r²SCAN predicts that fergusonite holmium niobate (at 600 K) has a phonon thermal conductivity along the a axis of 3.0 W/(m·K), a κph ∥ b of 2.4 W/(m·K) and a phonon thermal conductivity parallel to c of 3.0 W/(m·K).

r2SCAN+SOC predicts that free carriers (electrons) in Mg3 O7 Sn2 in Cmc2_1 has a S at carrier concentration 1e+18 cm⁻³ and T = 300 K of -350 μV/K, a S at carrier concentration 1e+19 cm⁻³ and T = 300 K of -166 μV/K and a S at carrier concentration 1e+20 cm⁻³ and T = 300 K of -47 μV/K.

r²SCAN gives La1 Ru2 Si2 in I4/mmm an a-axis resistivity at 300 K of 25 micro-ohm cm and a ρ (I ∥ c) at 300 K of 10 micro-ohm cm.

r²SCAN predicts that B4 Sc1 in P4/mbm has an average phonon frequency of the Sc atoms of 163 cm-1 and an average phonon frequency of the B atoms of 686 cm-1.

r²SCAN gives F6 Ga1 Rh1 in R-3 (at 600 K) a single-grain lattice thermal conductivity κl (a axis, 100 nm grain) of 5.4 W/(m·K), an intragranular κ_lat along the b axis (grain size 100 nm) of 5.4 W/(m·K) and a phonon thermal conductivity in the c direction inside one 100 nm grain of 7.7 W/(m·K).

r²SCAN gives TmBi2O4Cl in P4/mmm (at 300 K) a single-grain lattice thermal conductivity κl (a axis, 100 nm grain) of 6.7 W/(m·K), an intragranular κ_lat along the b axis (grain size 100 nm) of 6.7 W/(m·K) and a phonon thermal conductivity in the c direction inside one 100 nm grain of 0.82 W/(m·K).

r²SCAN gives IrF4 in Fdd2 (at 300 K) a median mean free path of heat carriers of 40 nm, a κ-weighted median phonon speed of 1.9 km s⁻¹ and a median phonon scattering time for heat-carrying modes of 18 ps.

r²SCAN predicts that Mg1 S14 Si2 Y6 in P3 has a wavenumber of the most intense infrared band of 275 cm-1, an absolute infrared intensity of the most intense band of 2488 km/mol, an IR intensity summed over all modes of 12299 km/mol and a highest polar LO phonon frequency of 581 cm-1.

HSE06+SOC predicts that Ag2 Ge3 Li3 in Pn-3m has an intrinsic σ/τ at 300 K of 390 ×10¹⁸ per Ω m s, an intrinsic σ/τ at 600 K of 420 ×10¹⁸ per Ω m s and an intrinsic σ/τ at 900 K of 450 ×10¹⁸ per Ω m s.

HSE06+SOC gives electrons in CaZnOS in P63mc a S at carrier concentration 1e+18 cm⁻³ and T = 300 K of -331 μV/K, a S at carrier concentration 1e+19 cm⁻³ and T = 300 K of -150 μV/K and a S at carrier concentration 1e+20 cm⁻³ and T = 300 K of -41 μV/K.

r2SCAN and r2SCAN+rVV10 gives Cu1 In1 Mg1 Te3 in Cm a nb of 2.884, a refractive index with the optical electric field at polar angle 89° from the z-axis and azimuthal angle 180° from the x-axis of 2.906 and a refractive index with the optical electric field at polar angle 1° from the z-axis and azimuthal angle 0° from the x-axis of 2.934.

r²SCAN predicts that Ba1 O6 Pd1 Pt1 in P312 (at 300 K) has a 50% thermal conductivity accumulation frequency of 63 cm-1 and a 90% thermal conductivity accumulation frequency of 218 cm-1.

r²SCAN predicts that SrGaO(BO3) in Pccn (remark: without LO-TO splitting) has a highest-frequency Γ mode without LO–TO splitting of 1372 cm-1.

r²SCAN predicts that Ag1 Ba1 O3 Y1 in P2_1/m (at 600 K) has a phonon frequency at 50% of cumulative κ_lat (grain size 100 nm) of 53 cm-1 and a phonon frequency at 90% of cumulative κ_lat (grain size 100 nm) of 260 cm-1.

As measured, Ce2Zr2O7 (Fd-3m) has a density of 6.18 g/cm³ (pyrochlore). r2SCAN+U gives cerium zirconate pyrochlore an E_above_hull of 0.0 meV per atom and a mass per unit volume of 6.14 g/cm³.

HSE06+SOC predicts that positive charge carriers (holes) in Al1 Ga2 In1 S6 in C2/c has a highest power factor normalised by the relaxation time at 300 K of 23 ×10¹⁰ W/(m K² s), a highest power factor normalised by the relaxation time at 600 K of 31 ×10¹⁰ W/(m K² s) and a highest power factor normalised by the relaxation time at 900 K of 33 ×10¹⁰ W/(m K² s).

r2SCAN+U predicts that MnSc2SnO6 in R3 (at 300 K) has a 100 × F_cubic/F_harmonic at classical thermal displacements of 15, a Γ_4ph as a percentage of Γ_total for heat-carrying phonons of 5 and a percentage of lattice thermal conductivity from wave-like tunnelling of 3.

r2SCAN+U predicts that marinite Li2Co(SO4)2 has a net spin moment of 0.00 Bohr magnetons per atom.

r²SCAN predicts that Co1 Ga1 Hf1 in P-62m has a wavenumber shift per unit pressure of the highest-lying mode of 3.0 cm-1/GPa, a Gruneisen parameter of the highest phonon mode of 1.89, a minimum Grüneisen coefficient of vibrational modes with wavenumbers of at least 50 cm-1 of 1.3 and a bulk modulus of elasticity of 154 GPa.

r²SCAN gives Ga1 In1 Mg3 O6 in R3m a highest polar LO phonon frequency of 705 cm-1.

r²SCAN predicts that O7 P1 V1 Zn2 in Cm has a minimum phosphorus–oxygen bond distance d_min of 1.53 Å, a minimum vanadium–oxygen bond distance d_min of 1.70 Å and a minimum zinc–oxygen bond distance d_min of 1.97 Å.

r²SCAN gives beryllium diphosphide (BeP2) in P4_12_12 (at 300 K) a median mean free path of heat carriers of 370 nm, a κ-weighted median phonon speed of 4.6 km s⁻¹ and a median phonon scattering time for heat-carrying modes of 72 ps.

r²SCAN predicts that KNa2GaO3 in Pnma has an enthalpy of formation of -1.82 eV per atom.

Experiment gives Ga5 Pd1 (I4/mcm) an electron–phonon coupling constant of 0.49 (single crystal, by McMillan's formula, inverted McMillan formula) and a superconducting temperature of 1.6 K (by magnetisation and heat capacity). r²SCAN predicts that Ga5 Pd1 in I4/mcm has a total e–ph coupling constant of 0.50, a relative contribution of the three lowest phonon branches to λ of 22 %, a superconducting transition temperature of 0.77 K, an anisotropic superconducting transition temperature of 0.79 K, a McMillan superconducting critical temperature of 0.91 K and an Allen–Dynes Tc of 0.93 K.